How well do first-principles methods describe Gd2SbO2 (I4/mmm)?

Lattice constant a
- expt.: 3.89 Å (single crystal, 293 K, single-crystal X-ray diffraction)
- calculated, PBEsol: 3.844 Å

Lattice constant c
- expt.: 13.277 Å (single crystal, 293 K, single-crystal X-ray diffraction)
- calculated, PBEsol: 13.28 Å